Calculated properties

In2VO4(AsO4) (space group Amm2) was studied in r2SCAN, harmonic, where its r2SCAN frequency of the lowest optical mode at Γ (negative values denote imaginary frequencies) equals 103 1/cm, its highest Γ-point phonon frequency without LO-TO splitting (r2SCAN) equals 936 1/cm, its lowest wavenumber of the cell-doubling phonons calculated with r2SCAN (negative if imaginary) equals 60 1/cm, its largest imaginary phonon frequency (r2SCAN, given as negative, 0 if none) equals 0 1/cm, its highest frequency in the r²SCAN phonon dispersion equals 985 1/cm and its mean phonon wavenumber at the r²SCAN level equals 395 1/cm.
The (010) surface plane of Ga2TaSbO8 (space group P2/c) was studied in the study of adsorption in HSE06 (starting from r2SCAN's structures), where its adsorption energy E_ads of H2O calculated with the HSE06 hybrid functional equals -0.75 eV.
Ba2GaTaO6 (space group Fm-3m) was studied in r2SCAN, where its D_calc equals 7.88 g/cc, its ΔE vs. competing phases equals -13 meV atom⁻¹ and its cohesive energy (E_coh) equals 6.20 eV atom⁻¹.
Within r2SCAN, Hf3N4 (space group Pnma) is found to have an average volume per atom of 11.7 Å3/atom. Experimentally, Hf3N4 (I-43d) has a volume of 10.75 Å³/atom (diffraction).
Within r2SCAN, V4MoC4 (space group P2_1/c) is found to have an average volume per atom of 10.1 Å3/atom.
Within r2SCAN, Y4AlN3 (space group P63/mmc) is found to have an E_surf for the lowest-energy termination of the most easily formed face of 1.64 J m-2 and an electron work function for the energetically most favorable surface orientation and termination of 4.28 eV.
Within r2SCAN, Ca2Mg2As2Se (space group R-3m) is found to have an average volume per atom of 24.2 Å3/atom.
The (10-10) surface plane of CuBe3AlO5 (space group P6_3mc) was studied in r2SCAN+U, where its specific surface energy equals 1.30 J m-2.